Q: What does PET-OMAD-S+D3(BJ) (machine-learned potential) give for W₄S₅Se₃ (P3m1) (-3% biaxial strain in the (0001) plane)?
A: The cell volume per atom is 16.6 Å^3/atom.

Task: estimate the SevenNet-l3i5 (machine-learned potential) result for trigonal tellurium (P3₂21).
Answer: cell volume per atom 35.3 Å^3/atom
Measurements on it find a volume of 33.94 Å³/atom (diffraction).

Task: estimate the DFT-PBEsol result for In₂GaAlP₄ (P-4m2) (-0.5% biaxial strain in the (001) plane).
Answer: cell volume per atom 22.6 Å^3/atom

Task: estimate the PET-MAD-S 1.6 (machine-learned potential) result for D022 TaPd3 (I4/mmm).
Answer: cell volume per atom 15.2 Å^3/atom
When it is measured, the volume is 15.01 Å³/atom (diffraction).